Within PBEsol, intermetallic Ti₂WIn [P4/mmm] is found to have a cell volume per atom of 17.0 Å³/atom.
intermetallic SrAg₂GaIn [Imm2] was studied in r²SCAN+D3(BJ), where its cell volume per atom equals 23.1 Å³/atom.
Within optB88-vdW, intermetallic BaZn [Cmcm] is found to have a cell volume per atom of 34.3 Å³/atom.
When unstrained TaPd2 (Immm) is measured, the volume is 15.36 Å³/atom (diffraction). Within PET-OMat-S (machine-learned potential), TaPd2 [Immm] (+2.4% biaxial strain in the (001) plane) is found to have a cell volume per atom of 16.3 Å³/atom.
When unstrained MoTe2 (P63/mmc) is measured, the volume is 24.96 Å³/atom (diffraction). Within rev-vdW-DF2, molybdenum telluride (MoTe₂) [P6̄m2] ((0001) biaxial strain, ε = +3%) is found to have a cell volume per atom of 29.7 Å³/atom.
Within SevenNet-0+D3(BJ) (machine-learned potential), YInGe2O7 [C2] is found to have a cell volume per atom of 13.6 Å³/atom.
Within BEEF-vdW, ordered Mg₀.₂Cd₀.₈Te₀.₂S₀.₈ [Imm2] is found to have a cell volume per atom of 27.9 Å³/atom.
barium scandium copper germanide (BaScCu₂Ge₂) [P3̄m1] was studied in PBEsol, where its cell volume per atom equals 20.1 Å³/atom.
Within PET-OMat-S (machine-learned potential), intermetallic Fe₅Ir [Cmmm] is found to have a cell volume per atom of 12.4 Å³/atom.
Experimentally, unstrained Mg3BN3 (P63/mmc) has a volume of 12.46 Å³/atom (diffraction). Mg₃BN₃ [P4/mmm] ((001) biaxial strain, ε = -3%) was studied in r2SCAN, where its cell volume per atom equals 10.1 Å³/atom.
rock-salt BaO was studied in PET-OMat-S (machine-learned potential), where its cell volume per atom equals 22.1 Å³/atom.
Within r2SCAN, Pb₄CdS₄Se [R3m] is found to have a cell volume per atom of 25.8 Å³/atom.